First-principles data

compound & symmetry & system & theory & result & expt. \\
\hline
hexagonal TiSiC$_{2}$ & P6$_{3}$mc & - & PBEsol & volume 11.6 Å³/atom & - \\
orthorhombic Ba$_{2}$ZnSb$_{2}$ & Ibam & in the Ba$_{2}$ZnBi$_{2}$ lattice & HSE06@PBE & computed band gap 0.80 eV & - \\
TiSSe & - & sheet & PBE & lowest optical phonon at the zone centre (negative if imaginary) 114.5 cm⁻¹ & - \\
2H-Au & - & - & PBE & volume 18.3 Å³/atom & volume 17.77 Å³/atom (diffraction) \\